Computed values

When K₃AlF₆ (tripotassium hexafluoroaluminate) [Fm3̄m] ((001) in-plane biaxial strain of -1%) is calculated with HSE06, the computed band-gap energy is 8.6 eV. When HfIrAg [Cmcm] (constrained to the HfIrCu lattice) is calculated with SevenNet-0 (machine-learned potential), the Voigt–Reuss–Hill shear modulus is 28.99 GPa, the E_VRH is 83.09 GPa, the VRH Poisson's ratio is 0.433, the longitudinal sound velocity vl (polycrystalline) is 3.874 km s⁻¹, the polycrystalline shear wave velocity is 1.331 km s⁻¹ and the Debye characteristic temperature from elastic data is 178.1 K. When MnIrCoAl [P4/nmm] (+0.8% uniaxial strain along [001]) is calculated with PBEsol, the cell length a is 4.132 Å, the unit-cell parameter c is 5.865 Å, the mass density is 11.05 g/cm3, the mean NN distance is 2.522 Å, the shortest Al–neighbor distance in the first coordination shell is 2.538 Å and the d_max from Al to its first coordination shell is 2.556 Å. Measurements on unstrained Fe3Pt (Cu3Au (L1_2) type, ordered, Pm-3m) find a saturation moment per atom of 2.2 μB (extrapolated to 0 K, magnetization). We ran optB88-vdW on L12 Fe₃Pt [Pm3̄m] (uniaxial [110] strain of +4.5%, laterally clamped) and found that its net spin moment is 2.1 μ_B/atom. In experiments on unstrained PtFe (P4/mmm), the net moment is 1.7 μB/atom. When L10 PtFe [P4/mmm] (-0.8% biaxial strain in the (001) plane) is calculated with PBEsol (remark: not the ground state), the net spin moment is 0.0 μ_B/atom. When Rb2InBiBr6 [Fm-3m] is calculated with WC, the E_f is -1.2 eV/atom. In experiments on unstrained BAs (zinc blende, F-43m), the smallest direct gap is 4.12 eV (300 K, spectroscopic ellipsometry). We ran HSE06 on BAs (boron monoarsenide) [P4₂/mnm] (constrained to the BP lattice) and found that its computed minimum vertical band gap is 1.784 eV and its directionally averaged hole effective mass (harmonic mean) is 0.311 m₀. We ran PBEsol on Ti₃Au₃Zn₃Al₂Ga [P1̄] and found that its E_f is -0.4 eV/atom. We ran r2SCAN on TaNbRu₂Co₄ [Pmm2] and found that its electronic density of states near the Fermi level (within about 0.2 eV) is 0.932 states/eV per atom. When RhAl₂Cu₂ [P4/m] ((001) in-plane biaxial strain of -0.5%) is calculated with PBEsol (remark: doubtful), the d_max from Cu to its first coordination shell is 2.836 Å. We ran PBE0 on MgGa₂SSe₃ [P1] and found that its computed band-gap energy is 3.7 eV. When Sc₃Au₂Zn₂In₂ [Cm] is calculated with PBEsol, the E_f is -0.6 eV/atom. When Y3VCo8 [R3m] is calculated with r2SCAN (remark: doubtful), the cell volume per atom is 15 Å³ per atom. We ran r2SCAN on Na2O [P42/mnm] and found that its effective mass of electrons is 0.34 m₀. We ran r2SCAN+rVV10 on Mn₄CoPtNi₄ [P4/m] (remark: not the ground state; doubtful: it relaxed to a cell whose proportions differ from the given one's by over 8%) and found that its lowest zone-centre optic mode frequency (negative when imaginary) is 131.7 1/cm. When HgMoF₆ [R3̄m] is calculated with rev-vdW-DF2, the median ħω of optical transitions is 0.945 eV. When Ti₂Al₂C₃ [C2/m] is calculated with r2SCAN, the cell volume per atom is 11 Å³ per atom. When Mn₃Al₂B₂ [Cmmm] (nonmagnetic calculation) is calculated with HSE06 (remark: doubtful: it includes the strain energy of another functional's geometry), the energy relative to the FM-initialized state is 507.7 meV per Mn atom. When Bi₇SbTe₁₂ [Pm] is calculated with r2SCAN+rVV10, the computed band-gap energy is 0.7 eV. We ran r2SCAN on Zr₄WN₄ [I4/m] and found that its electronic density of states near the Fermi level (within about 0.2 eV) is 0.193 states/eV per atom. Experimentally, MnMoO4 (C2/m) has a volume of 14.23 Å³/atom (diffraction). When wolframite-type manganese(II) molybdate [P2/c] is calculated with MACE-MPA-0 (machine-learned potential), the cell volume per atom is 12 Å³ per atom. We ran MACE-MPA-0 (machine-learned potential) on CsAg2OCl [P4/mmm] (remark: doubtful: it relaxed to a cell whose proportions differ from the given one's by over 8%) and found that its cell volume per atom is 27 Å³ per atom. We ran mBEEF on La₃TaS₇ [Cmcm] ((001) in-plane biaxial strain of +2%) and found that its computed band-gap energy is 1.5 eV. We ran HSE06 on La₄GeAsTe₂ [P2/m] ((010) in-plane biaxial strain of +0.5%) and found that its cell volume per atom is 32 Å³ per atom.